Simulation summary

hexagonal La2O3, (0001) plane strained biaxially by +3%, remaining dimensions unchanged
functional: DFT (PBE)
remark: without LO-TO splitting
ω_max(Γ): 411 cm^-1
measured: unstrained La2O3 (P-3m1): highest zone-centre phonon = 408 cm⁻¹ (single crystal, Raman spectroscopy)

Sc3NbN4 [#221], fixed HfSc3N4 cell
functional: DFT (r2SCAN)
remark: without LO-TO splitting
ω_max(Γ): 524 cm^-1

MoRu [#123], fixed MoCu cell
functional: DFT (PBE)
remark: without LO-TO splitting
ω_max(Γ): 235 cm^-1

Cd2STe [#156]
functional: PET-OMAD-S (machine-learned potential)
remark: without LO-TO splitting
ω_max(Γ): 257 cm^-1

GaSb [#119], under uniaxial strain of -1.5% in the [110] direction
functional: PET-MAD-S 1.6 (machine-learned potential)
remark: without LO-TO splitting
ω_max(Γ): 149 cm^-1
measured: GaSb (F-43m): highest zone-centre phonon = 226 cm⁻¹ (by Raman scattering, on a bulk sample)

NbS2, 2D form
functional: DFT (PBEsol)
remark: without LO-TO splitting
ω_max(Γ): 389 cm^-1

KTi2CP [P4mm], -2.25% biaxial strain in the (110) plane, other dimensions held
functional: DFT (PBEsol)
remark: without LO-TO splitting
ω_max(Γ): 625 cm^-1

Ge3Si [#160], (11-20) in-plane biaxial strain of -1.2%
functional: GFN1-xTB (tight binding)
remark: without LO-TO splitting
ω_max(Γ): 334 cm^-1

InGa2P3 [P3m1], -2.4% biaxial strain in the (11-20) plane
functional: PET-OMAD-S (machine-learned potential)
remark: without LO-TO splitting
ω_max(Γ): 380 cm^-1

V4CN3 [#221]
functional: SevenNet-l3i5 (machine-learned potential)
remark: without LO-TO splitting
ω_max(Γ): 526 cm^-1

Sr2RuHfO6 [#87]
functional: MACE-MPA-0 (machine-learned potential)
remark: without LO-TO splitting
ω_max(Γ): 730 cm^-1

InTaS2Se2 [#6], (100) in-plane biaxial strain of -0.5%
functional: PET-MAD-S 1.6+D3(BJ) (machine-learned potential)
remark: without LO-TO splitting
ω_max(Γ): 336 cm^-1

La2Al3Sn [#25]
functional: DFT (PBEsol)
remark: without LO-TO splitting
ω_max(Γ): 401 cm^-1

TaNbCN [#156]
functional: DFT (PBE)
remark: without LO-TO splitting
ω_max(Γ): 714 cm^-1

CaMnF4 [#140], (001) in-plane biaxial strain of +1.2%
functional: DFT (PBE)
remark: without LO-TO splitting
ω_max(Γ): 422 cm^-1

CaGa2 [P63/mmc], +2% biaxial strain in the (0001) plane
functional: optB88-vdW
remark: doubtful: the pseudopotential, basis or grid may have caused an error; without LO-TO splitting
ω_max(Γ): 233 cm^-1

rocksalt SrTe, (001) plane strained biaxially by +1.6%, remaining dimensions unchanged
functional: MACE-MPA-0 (machine-learned potential)
remark: without LO-TO splitting
ω_max(Γ): 110 cm^-1

ReCoNiAl [#99]
functional: SevenNet-l3i5 (machine-learned potential)
remark: without LO-TO splitting
ω_max(Γ): 356 cm^-1

YB6 [#221]
functional: PBEsol+SOC
remark: without LO-TO splitting
ω_max(Γ): 1364 cm^-1

CuInSe2 [#156]
functional: PET-MAD-S 1.6 (machine-learned potential)
remark: without LO-TO splitting
ω_max(Γ): 235 cm^-1
measured: CuInSe2 (I-42d): highest zone-centre phonon = 212 cm⁻¹ (unpolarised far-infrared reflectivity)

PtInAl [#216], (001) in-plane biaxial strain of +3.6%
functional: PET-OMat-S (machine-learned potential)
remark: without LO-TO splitting
ω_max(Γ): 226 cm^-1

Ga7P6As [R3m]
functional: PET-MAD-S 1.6 (machine-learned potential)
remark: without LO-TO splitting
ω_max(Γ): 383 cm^-1

Ti3VSi2Ge2 [#47], at a pressure of 8 GPa
functional: PET-OMAD-S (machine-learned potential)
remark: without LO-TO splitting
ω_max(Γ): 381 cm^-1

rocksalt SiC
functional: DFT (r2SCAN)
remark: without LO-TO splitting
ω_max(Γ): 393 cm^-1
measured: SiC (3-layer polytype, F-43m): highest zone-centre phonon = 795 cm⁻¹ (Raman)